DFT results

the study of a defect (r²SCAN, against HSE06's band edges) gives In on Si's site in CdZnSi2As4 [I-4] a ΔH_f of the defect at E_F = E_VBM + E_g/2 in its most favorable growth limit of 0.14 eV and a ΔH_f of the defect at E_F = E_VBM + E_g/2 on its energetically preferred site, in its most favorable growth limit of 0.14 eV.

r²SCAN predicts that Sᵢ in cubic nickel diphosphide (remark: with one P atom pushed out of its site) has a ΔV_rel(S_i) of 22.2 Å³.

r²SCAN gives a (110) slab of tetragonal Hf₅Se₄ [No. 87] (remark: on (110), next to Hf) a r2SCAN activation energy for dissociation of adsorbed H₂O of 0.53 eV, a r²SCAN co-adsorption energy of adjacent H₂O fragments of -2.07 eV and a r2SCAN TS energy for H₂O dissociation relative to the gas-phase molecule and clean surface of -0.176 eV.

r²SCAN gives a (101) slab of monoclinic ordered Sr₀.₂Ca₀.₈O [No. 12] an E_surf of 0.73 J/m2.

the study of a defect (r²SCAN, against HSE06's band edges) predicts that Feᵢ in triclinic tungsten(VI) oxide [No. 2] has a ΔH_f of the defect at E_F = E_VBM + E_g/2 in its most favorable growth limit of -2.57 eV and an interstitial E_f at E_F = E_g/2 (elemental chemical potential) of -3.34 eV.

GGA-PBEsol gives neutral V_Pd in CsCl-type InPd (at the Pd-rich extreme) a formation enthalpy of 0.86 eV.

r²SCAN gives monoclinic Ni₃Ag₃TeO₈ [No. 12] a bulk modulus K of 116 GPa.

r²SCAN gives D022-Ga₃Ti an elongation of the crystal's equilibrium form of 1.09, a degree of flatness of the equilibrium particle shape of 1, a surface area fraction of the dominant form on the equilibrium crystal shape of 35 %, a surface energy weighted by Wulff facet area fractions of 1.406 J/m2, a formation energy ΔE_f for a 5 nm crystallite of -0.228 eV atom⁻¹ and an equilibrium morphology sphericity of 0.96.

r²SCAN gives Fe53As [R32] an average volume per atom of 12.2 Å³/atom.

HSE predicts that tetragonal Si₂H₂S₃ [No. 114] has a computed bandgap of 4.24 eV.

r²SCAN predicts that monoclinic NbYCa₂O₆ [No. 14] has an average volume per atom of 13.1 Å³/atom.

RPBE gives a (102) slab of tetragonal Pr₅Si₃ [No. 140] (slab: large) a RPBE adsorption energy of H of -0.88 eV.

r²SCAN+rVV10 predicts that monoclinic Cu₂PSe₃ [No. 14] has a modulus of rigidity of 15 GPa and a Young's modulus of elasticity of 40 GPa.

r²SCAN+rVV10 gives trigonal SnBa₂Te₃ [No. 164] an average volume per atom of 39.4 Å³/atom.

r²SCAN predicts that wollastonite (calcium metasilicate) [No. 2] has a bulk modulus K of 103 GPa. In experiments on CaSiO3 (perovskite, Pm-3m), the bulk modulus is 232 GPa (X-ray diffraction compression).

HSE predicts that tetragonal Zr₈Hf₇CoO₃₂ [No. 121] has a computed bandgap of 2.38 eV.

r²SCAN gives tetragonal ordered Hg₀.₂₅Zn₀.₇₅Te [No. 121] a crystallographic density D_x of 6.26 g/cm3, a ΔE vs. competing phases of 6 meV per atom and an E_coh of 2.21 eV atom⁻¹.

HSE predicts that rhombohedral ordered ZnSe₀.₂₅S₀.₇₅ [No. 160] has a heat of formation of -0.94 eV atom⁻¹.

r²SCAN+rVV10 gives β-BiCsS₂ a crystallographic density D_x of 5.07 g/cm3, a ΔE vs. competing phases of 31 meV per atom and an E_coh of 3.26 eV atom⁻¹.

r²SCAN gives the (101) surface of Zr5Al3 [I4/mcm] an E_vac − E_F of 3.73 eV. Experimentally, Zr5Al3 (phase not stated) has a work function of 3 eV (1550 K, approximate).

r²SCAN gives the (105) surface of Sr2Zn3As2O2 [I4/mmm] an E_surf of 0.71 J/m2.

r²SCAN gives orthorhombic SnAg₅Pd₆ [No. 47] a computed bandgap of 0.00 eV.

HSE predicts that In24CrSi11S36 [P1] has a computed bandgap of 1.12 eV.

r²SCAN predicts that neutral V_S in rhombohedral AlCdSbS [No. 160] (at the S-rich extreme) has a formation enthalpy of 3.49 eV.

r²SCAN+rVV10 gives monoclinic UBr₃F [No. 12] a heat of formation of -2.18 eV atom⁻¹.

r²SCAN predicts that cubic NiTi₂ [No. 227] has a crystallographic density D_x of 5.78 g/cm3, a ΔE vs. competing phases of -10 meV per atom, an E_coh of 4.95 eV atom⁻¹ and a DOS(E_F) of 1.07 per eV per atom.

r²SCAN predicts that a (0001) slab of hexagonal Fe₃MnNb₂ [No. 194] has a r²SCAN ΔE_ads(H) of -0.825 eV.

HSE06+D3 gives hexagonal boron nitride [No. 194] a computed direct gap E_g^dir of 5.51 eV, a crystallographic density D_x of 2.17 g/cm3 and a ΔE vs. competing phases of 41 meV per atom. When it is measured, the density is 2.27 g/cm³ (hexagonal, theoretical density). When BN (hexagonal (h-BN), P63/mmc) is measured, the smallest direct gap is 6.4 eV (film, 300 K, photocurrent spectroscopy).

r²SCAN gives Sr5BeNb36O96 [Pm] a computed bandgap of 2.73 eV.

HSE gives Zr3SnO8 [P2] a computed bandgap of 5.23 eV.

HSE predicts that NiAl2O4 [Imma] has a magnetic moment of 0.00 Bohr magnetons per atom.

r²SCAN+rVV10 predicts that tetragonal NdTl₉Te₆ [No. 87] has a lowest antisite pair formation energy of 0.43 eV.